Simulation summary

Within LDA, Y2ScAlO6 (P-6m2) is found to have a volume of 12.1 Å³ per atom.
Within PBE+D3(BJ), 1T-SnS2 is found to have a volume of 22.6 Å³ per atom.
Within MACE-MPA-0 (machine-learned potential), β′-NbRu is found to have a volume of 16.0 Å³ per atom. As measured, it has a volume of 15.21 Å³/atom (diffraction).
Within MACE-MPA-0 (machine-learned potential), rhombohedral Al1 N5 Sc2 Y2 (#160) is found to have a volume of 12.2 Å³ per atom.
Within rev-vdW-DF2, AlB5N6 (P-62m) (+1.5% uniaxial strain along [1-100]) is found to have a volume of 9.7 Å³ per atom.
tetragonal Mg1 O2 Zn1 (#123) was studied in LDA, where its volume equals 9.4 Å³ per atom.
Within PBE+D3(BJ), hexagonal S4 Ta1 W1 (#187) (under biaxial strain of +0.5% in the (0001) plane) is found to have a volume of 18.3 Å³ per atom.
Within LDA, tetragonal C3 Ge2 Sn5 (#119) (under an applied pressure of 3 GPa) is found to have a volume of 19.6 Å³ per atom.